First-principles data

Formula; Symmetry; System; Functional; Remark; Result; observed
SrZn2N2; P-3m1; -; r2SCAN+rVV10; -; atomic volume 13 Å3/atom; -
NaAgF2; P21/m; -; G0W0+BSE; -; "electron–hole binding energy of the lowest direct excitonic state 1.312 eV; optical gap (lowest bright exciton) 3.169 eV; BSE refractive index at 589 nm 1.666"; -
InGaBAlP4; #6; -2.4% uniaxial strain parallel to [001]; r2SCAN; -; lowest zone-centre optic mode frequency (negative when imaginary) 67.64 1/cm; -
PdTeSe; #156; -; sX-LDA; -; "D(E) averaged from about 0.2 eV below to about 0.2 eV above EF 0.363 states/eV per atom; mean carrier speed at the Fermi energy 6.693 10⁵ m/s"; -
Ge2SeTe; #25; -; PBEsol; -; lowest zone-centre optic mode frequency (negative when imaginary) -77.53 1/cm; -
GaHg3Ba2; #25; -; PBEsol; without LO-TO splitting; highest phonon wavenumber at q = 0 (without LO–TO splitting) 141 1/cm; -
YSc2Ba; #123; -; r2SCAN; -; atomic volume 34 Å3/atom; -
Zr3Ru2NbN6; P3m1; -; MACE-MPA-0 (machine-learned potential); -; atomic volume 11 Å3/atom; -
Ag2Pt3Sr; #191; -; AM05; -; atomic volume 19 Å3/atom; -
Ag2AuNi; #160; -; PET-OMat-S (machine-learned potential); -; atomic volume 16 Å3/atom; -
PtSnTiS6; #156; -; PBEsol+DMFT; -; "maximum long-time d-shell magnetic moment in the paramagnetic phase 0.050 μ_B; largest unscreened (instantaneous) d-shell local moment 1.426 μ_B"; -
InSrBa2C; #123; at the lattice parameters of Ba2SrInO; MS-PBEl; -; D(E) averaged from about 0.2 eV below to about 0.2 eV above EF 1.627 states/eV per atom; -
CdAuCsSe2; #67; under biaxial strain of +0.75% in the (001) plane; PET-OMAD-S (machine-learned potential); -; "strain-induced change in total energy 0.221 meV per atom; average of the two in-plane principal stresses (tension taken as positive) 0.162 GPa"; -
Mo2S2SeTe; Cm; +2% biaxial strain in the (100) plane; HSE06+D3(BJ); -; "calculated smallest valence-to-conduction band gap at the same k-point 1.550 eV; strain-induced change in total energy 11.78 meV per atom; average of the two in-plane principal stresses (tension taken as positive) 4.935 GPa"; -
Mg4BrClI6; Cm; -; SCAN+rVV10; -; enthalpy of formation -1.6 eV/atom; -
Zn2CdCu3Te6; #156; -; TASK; -; calculated band-gap energy 0.0 eV; -
Al3RuTa2; #194; -; r2SCAN; -; atomic volume 15 Å3/atom; -
hcp Co; P63/mmc; +4.5% shear strain between [1-100] and [0001]; rMS-RPBEl; doubtful: the cells may differ in a second way, such as a distortion that only some of them made, so their differences needn't come from the stated change; "largest local magnetic moment (spin contribution) 1.737 μ_B; strain-induced change in total energy 2.757 meV per atom; shear stress τ 2.792 GPa"; unstrained Co (P63/mmc): ordered moment 1.71 μB (powder, for Co)
NiFe2V; #123; at 2.5 GPa; PBEsol; doubtful; lowest zone-centre optic mode frequency (negative when imaginary) 220.3 1/cm; -
NaAuAl2Se4; I-4; -; DD-RSH-CAM; -; calculated band-gap energy 2.5 eV; -
PtSn2Se6; #162; under biaxial strain of +1.5% in the (0001) plane; r2SCAN+rVV10; -; atomic volume 26 Å3/atom; -
SnMnSrSb; #63; -; HSE06; -; "D(E) averaged from about 0.4 eV below to about 0.4 eV above EF 0.295 states/eV per atom; spin polarisation near the Fermi level -3.08 %; largest local magnetic moment (spin contribution) 4.513 μ_B"; -
half-Heusler IrHfSb; #216; -; LDA; -; directional harmonic mean hole mass ⟨1/mh*⟩⁻¹ 0.308 m_e; -
Tl2AsPF8; C2; -; r2SCAN; -; atomic volume 18 Å3/atom; -